Computed values

formula & space group & case & theory & remark & atomic volume [Å^3/atom] & expt. \\
\hline
indium(II) telluride-II & - & - & DFT (r2SCAN) & - & 30.2 & volume = 29.22 Å³/atom (diffraction) \\
BaSrTe2 & R-3m & +3% uniaxial strain along [11-20] & r²SCAN+D3(BJ)-ATM & - & 40.6 & - \\
Mo4Ru & #87 & - & r²SCAN+SOC & - & 15.3 & - \\
InGa2PSb2 & #8 & - & DFT-PBEsol & - & 27.2 & - \\
Ti3SbGa2N2 & #156 & - & MACE-MPA-0 (machine-learned potential) & - & 15.3 & - \\
Co5Pd & #164 & - & DFT (r2SCAN) & - & 11.6 & - \\
BaAgIn2 & #160 & - & PET-OMAD-S (machine-learned potential) & - & 29.8 & - \\
KRbNa2ZrS3Se & #8 & - & DFT (r2SCAN) & doubtful: the cells may differ in a second way, such as a distortion that only some of them made, so their differences needn't come from the stated change & 36.0 & - \\
Hg6SSe2Te3 & #6 & - & MACE-MPA-0 (machine-learned potential) & - & 33.3 & - \\
Zr4SnGe & #74 & - & HSE12s & - & 21.5 & - \\
WO2 & C2/c & - & optB88-vdW & - & 11.2 & WO2 (P21/c): volume = 11.09 Å³/atom (diffraction) \\
MgCd4SeTe4 & #160 & - & DFT (r2SCAN) & - & 33.6 & - \\
sulfurous anhydride (SO2) & #4 & under an applied pressure of 6 GPa & rVV10 & - & 13.6 & SO2 (Aea2) at ambient pressure: volume = 18.45 Å³/atom (143 K, diffraction) \\
pentacopper silicide (Cu5Si) & #189 & -3% uniaxial strain parallel to [11-20] & DFT (r2SCAN) & - & 11.5 & - \\
MgZnSeS & #1 & (001) biaxial strain, ε = +1.2% & DFT-PBEsol & - & 22.2 & - \\
RbNCO & #160 & - & LAK & - & 22.1 & - \\
Mg2Hg2Se3Te & #156 & (0001) biaxial strain, ε = +1% & r²SCAN+D4 & - & 29.6 & - \\
Ti2Cr & #63 & - & hybrid DFT (HSE06) & - & 15.1 & - \\
alpha-Ti & P63/mmc & -0.5% uniaxial strain along [11-20] & r²SCAN+rVV10 & - & 17.1 & unstrained Ti (P63/mmc): volume = 17.66 Å³/atom (diffraction) \\
CdIn2Se4 & I-42m & - & r²SCAN+SOC & - & 29.1 & - \\
Na3TaSe3S & #8 & - & N12 & - & 30.8 & - \\
LaYGaSi & #216 & - & hybrid DFT (HSE06) & - & 24.2 & - \\
ScSnTe & #129 & - & PET-OMat-S (machine-learned potential) & - & 25.3 & - \\
La2ScZrP4 & #10 & - & PET-OMAD-S (machine-learned potential) & - & 21.9 & - \\